First-principles data

| formula | symmetry | theory | remark | formation energy [eV/atom] | lab value |
|---|---|---|---|---|---|
| trigonal Sc5FeTe6 | P-31m | r²SCAN | - | -1.1 | - |
| rhombohedral Ga4Al3N7 | R3m | HSE | - | -0.6 | - |
| Hg4S2SeTe | C2/m | GGA-PBEsol | - | -0.1 | - |
| cubic ScAlF6 | Fm-3m | BLYP | doubtful: it includes the strain energy of another functional's geometry | -4.1 | - |
| Na2PbCl4 | Cmmm | DFT-LDA | doubtful: it includes the strain energy of another functional's geometry | -1.6 | - |
| monoclinic Cd3ZnSe3Te | Cm | r²SCAN | - | -0.7 | - |
| rhombohedral Lu2BiTe | R-3m | r²SCAN | - | -1.1 | - |
| trigonal Ta4Nb2C3 | P31m | TM | - | -0.7 | - |
| tetragonal KInH2F4 | I422 | PET-MAD-S 1.6 (machine-learned potential) | - | -2.1 | - |
| tetragonal Y2SbO2 | I4/mmm | MACE-MPA-0 (machine-learned potential) | - | -2.8 | - |
| tetragonal ZrPdNiSi2 | I-4m2 | SCAN | doubtful: it includes the strain energy of another functional's geometry | -0.8 | - |
| trigonal ordered HgSe0.75Te0.25 | P3m1 | PBEsol+D3(BJ) | doubtful: it includes the strain energy of another functional's geometry | -0.1 | - |
| orthorhombic Sc3GeSe2 | Immm | optB88-vdW | - | -1.5 | - |
| rhombohedral Sb2S2Se | R-3m | SevenNet-0+D3(BJ) (machine-learned potential) | - | -0.3 | - |
| ZrTeHCl | R3m | r2SCAN+D3(BJ) | - | -1.3 | - |
| tetragonal Sc3Al | I4/mmm | OFR2 | - | -0.2 | - |
| tetragonal Zr3NbPd2 | P4/mmm | r²SCAN | - | -0.4 | - |
| tetragonal AgCuSn | I4mm | GGA-PBEsol | - | 0.1 | - |
| trigonal Pt2Al3 | P-3m1 | r2SCAN+D3(BJ) | - | -1.1 | formation enthalpy -475 kJ/mol (quoted from the de Boer and Pretorius compilations) |
| Si5C | P3m1 | LAK | - | 0.3 | - |
| cubic Rb3PTe4 | I-43m | HSE | doubtful: it includes the strain energy of another functional's geometry | -0.7 | - |
| InGa3P3As | R3m | GGA-PBEsol | - | -0.3 | - |
| hexagonal Mg5Zn | P-62m | vdW-DF3-opt1 | - | 0.0 | - |
| BaPdInAl | R3m | HSE | - | -0.6 | - |
| monoclinic RbK2NaI4 | P2/m | TM | - | -1.6 | - |
| monoclinic Sr4CdPbP2As2 | Pm | r²SCAN | - | -1.0 | - |
| tetragonal Au4Cd2Sn3BiSb2 | I-42m | GGA-PBEsol | - | -0.1 | - |
| cubic ReMn2Ga | Fm-3m | OFR2 | - | 0.0 | - |
| trigonal Nb6CN2 | P312 | DFT-LDA | - | -1.1 | - |
| rhombohedral Ti4C3 | R3m | PET-OMat-S (machine-learned potential) | - | -0.8 | - |
| monoclinic MgCdHgZnS4 | Pm | r²SCAN | - | -0.9 | - |
| tetragonal Hf3MoRu2 | P4/mmm | HSE | - | -0.6 | - |